Simulation summary

WZn12 (Im-3) by HSE12s -> electronic DOS in a window of about ±0.4 eV centered on the Fermi energy 0.233 states/eV per atom
Sr2RuFeO6 (C2/m) by r2SCAN -> net magnetic moment μ 0.80 μB/atom
TaVSi6C8 (Pm), +3% uniaxial strain along [100] by TM -> reflectance at 589 nm 32.95 %, real part of the complex refractive index at 589 nm 3.453, imaginary part of the refractive index at 589 nm 0.879, real part of the complex refractive index at 193 nm 2.975, imaginary part of the refractive index at 193 nm 1.956
AgCu4CoSn2 (Pmm2), (010) in-plane biaxial strain of -2% by PBEsol (remark: doubtful) -> net magnetic moment μ 0.07 μB/atom
ordered Ga0.875Al0.125S (P3m1) by rSCAN -> harmonic mean of the directional hole effective masses 0.609 m_e
Ba2Zn2Sn (C2/c), constrained to the Ba2Au2Sn lattice by PBEsol -> electronic DOS in a window of about ±0.2 eV centered on the Fermi energy 0.710 states/eV per atom
chalcopyrite AgInS2 (I-42d), -0.5% uniaxial strain along [110] by CHGNet 0.3.0 (machine-learned potential) -> atomic volume 25.2 Å3/atom; vs experiment: unstrained AgInS2 (I-42d): volume = 24.16 Å³/atom (diffraction)
Na2TeF6 (P312) by PBEsol -> atomic volume 15.4 Å3/atom
Sr2MgPBi (P4/mmm) by AM05 -> electronic DOS in a window of about ±0.2 eV centered on the Fermi energy 0.100 states/eV per atom
NiGeO3 (R32), 88% unlike-species pairs, R32 ordering by PET-OMat-S (machine-learned potential) (remark: not the ground state) -> speed of sound (shear waves, polycrystal) 4.057 km/s, Debye characteristic temperature from elastic data 628.1 K
ordered CoAl0.5In0.5O4 (P-1) by HSE06 -> computed E_gap 0.00 eV
wurtzite GaAs (P63mc), +5.4% [0001]/[1-100] shear strain by r2SCAN -> computed smallest direct gap 0.825 eV; vs experiment: unstrained GaAs (sphalerite, F-43m): band gap = 1.42 eV (298 K)
FeCo3Pd (P-1), +1.5% uniaxial strain along [010] by PBEsol -> cell length a 5.666 Å, b-axis lattice constant 6.763 Å, c lattice constant 6.715 Å, mass density 9.702 g cm⁻³, mean nearest-neighbour (NN) spacing 2.462 Å, min. Fe–1NN distance 2.426 Å
Al6N5As (R3), (0001) in-plane biaxial strain of +0.5% by rSCAN -> harmonic mean of the directional hole effective masses 0.841 m_e
ordered AgAl0.5Ga0.5Se2 (I-4), (001) in-plane biaxial strain of +0.8% by PET-MAD-S 1.6 (machine-learned potential) -> atomic volume 24.8 Å3/atom
Ag2HgSnSe4 (Pmn21), +1% [001] uniaxial strain by HSE06 -> computed smallest direct gap 0.457 eV
TiIrCoCu (F-43m), constrained to the TiIrCoAl lattice by r2SCAN -> mean nearest-neighbour (NN) spacing 2.596 Å, mean distance between the copper site and the 8 closest atoms 2.596 Å
TaIr3Ga2 (P4/mmm), pressure: 5 GPa by LDA -> atomic volume 13.8 Å3/atom
LuPt5As (P4/mmm) by PBEsol -> C33 305.7 GPa, C44 71.62 GPa, Poisson's ratio (Voigt–Reuss–Hill average) 0.342, polycrystalline longitudinal elastic wave velocity vl 4.170 km/s, speed of sound (shear waves, polycrystal) 2.043 km/s, Debye characteristic temperature from elastic data 268.7 K
PbHfSiO5 (C2/c) by PBEsol -> atomic volume 13.5 Å3/atom
Hg5Sn3 (P4/mmm) by AM05 (remark: doubtful) -> electronic DOS in a window of about ±0.2 eV centered on the Fermi energy 0.426 states/eV per atom
CdO (Fm-3m), -4.5% uniaxial strain along [001], other dimensions held by WC+SOC -> electronic DOS in a window of about ±0.2 eV centered on the Fermi energy 0.138 states/eV per atom
AuSi4P2 (C2/m) by HSE06 -> electronic DOS in a window of about ±0.2 eV centered on the Fermi energy 0.221 states/eV per atom
MnRh2TeO8 (P2/m) by r2SCAN -> atomic volume 10.5 Å3/atom